As measured, undoped ZnSe0.5Te0.5 (alloy, F-43m) has a band gap of 2.3 eV. We ran DFT (PBE) on an aluminum atom occupying a zinc lattice site (Al_Zn) (next to 1 Se and 3 Te) in ordered ZnSe0.5Te0.5 (space group P3m1, No. 156) (with 5.56% aluminum) and found that its computed maximum gap around the Fermi energy is 0.568 eV and its computed ε(lowest unoccupied) − ε(highest occupied) is 0.000 eV.
Experiment gives Ta2O5 (Amm2) a band gap of 4.0 eV (powder, diffuse reflectance). We ran HSE06@PBE on Ta2O5 (space group Cmmm) and found that its computed maximum gap around the Fermi energy is 3.977 eV and its computed ε(lowest unoccupied) − ε(highest occupied) is 3.977 eV.
We ran TPSS on ordered SnS1.5Se0.5 (space group P1, No. 1) and found that its computed maximum gap around the Fermi energy is 0.719 eV and its computed ε(lowest unoccupied) − ε(highest occupied) is 0.719 eV.
We ran hybrid DFT (HSE06) on Sn substituting for Ga in a sheet of GaAlO3 (1 in 7) (remark: doubtful) and found that its computed maximum gap around the Fermi energy is 1.337 eV.